DFT results

Within r2SCAN+rVV10, monoclinic (NH₄)₂HAsO₄ (No. 14) is found to have an energy of formation of -0.85 eV per atom. Measurements on it find a formation enthalpy of -280.24 kcal/mol (298 K). Co7Ni (P-6m2) was studied in GGA-PBE, where its net moment equals 1.49 μB per atom. Within r²SCAN, tetragonal CuFeCl₄ (No. 112) is found to have a density of 2.92 g/cm³ and a cohesive energy of 3.27 eV/atom. tetragonal FePt₅As (No. 123) was studied in r²SCAN, where its net moment equals 0.00 μB per atom. Within r²SCAN, orthorhombic ZrV₃P₂ (No. 31) (no spin) is found to have a bulk modulus of 198 GPa. monoclinic LaYMgHfO₆ (No. 4) was studied in r²SCAN, where its density equals 6.92 g/cm³, its energy above competing phases equals 44 meV/atom and its cohesive energy equals 6.95 eV/atom. Within r2SCAN+U, calcite-type VBO₃ is found to have a density of 4.05 g/cm³. Within HSE, rhombohedral LuAuO₂ (No. 166) is found to have a theoretical least direct gap of 3.51 eV. Within r2SCAN+rVV10, monoclinic Cu₂Zn₂Al₄Te₉ (No. 5) is found to have an energy above competing phases of 7 meV/atom. Within GGA-PBE, tetragonal LiBeBN₂ (No. 84) is found to have a theoretical least direct gap of 5.06 eV. rhombohedral KRu(CO₃)₂ (No. 148) was studied in r²SCAN, where its energy of formation equals -1.45 eV per atom. Within G0W0 from r2SCAN, beta-NaCaAlF₆ is found to have a least direct gap by G0W0 from r2SCAN of 12.49 eV and an excess of the least direct gap over the band gap by G0W0 from r2SCAN of 0.02 eV. Within r²SCAN, tetragonal ScMgSi (No. 139) is found to have a density of 2.81 g/cm³, an energy above competing phases of 61 meV/atom, a cohesive energy of 4.00 eV/atom and a states at Fermi level of 0.32 per eV per atom. Within r2SCAN+U, hexagonal SrFeSn₂O₆ (No. 193) is found to have a largest atomic moment of 3.47 μB, a magnetisation of 0.00 T and a lead of parallel spins over the best other order of -1 meV per magnetic atom. SrCo2NbO6 (C2) was studied in a learned potential, on a structure that the potential relaxed and DFT didn't, where its volume by a learned potential, on a structure that it relaxed and DFT didn't equals 13.25 Å³ per atom, its formation energy by a learned potential, on a structure that it relaxed and DFT didn't equals -2.238 eV per atom and its energy above rivals by a learned potential, on a structure that it relaxed and DFT didn't equals 150 meV per atom. monoclinic BaSb₂O₄ (No. 15) was studied in HSE, where its theoretical band gap equals 2.61 eV. tetragonal CaGeN (No. 129) was studied in r²SCAN, where its net moment equals 0.00 μB per atom. Within r²SCAN, tetragonal K₂MgCrF₆ (No. 123) is found to have a net moment of 0.00 μB per atom. Within r²SCAN, monoclinic CsAgFeF₆ (No. 15) is found to have a gain of a non-collinear order over the lowest collinear one of 0.0 meV per magnetic atom, a gain of a non-collinear order with the crystal held of 0.0 meV per magnetic atom, a gain of a non-coplanar order over the lowest flat or collinear one of 0.0 meV per magnetic atom, a gain of the lowest order found, collinear or not, over the try's own of 0.0 meV per magnetic atom, a net moment per magnetic atom with spins free to turn of 0.00 μB and a magnetisation with spins free to turn of 0.00 T. Within HSE, Ba2OsH6 (Fm-3m) is found to have a theoretical band gap of 3.10 eV. Within r2SCAN+rVV10, tetragonal FeO (No. 119) is found to have an energy of formation of -1.23 eV per atom. Experiment gives FeO (Fm-3m) a formation enthalpy of -272 kJ/mol (powder, tabulated thermochemical value). monoclinic NaMnF₄ (No. 14) was studied in HSE, where its narrowing of the HSE06 gap on aligning the spins equals 0.06 eV and its HSE06 gap with parallel spins equals 3.86 eV. Within HSE, cubic IrTeBr (No. 216) is found to have a theoretical band gap of 1.66 eV. Within r2SCAN+U, triclinic CrVO₃(PO₄) (No. 1) is found to have a net moment of 0.20 μB per atom.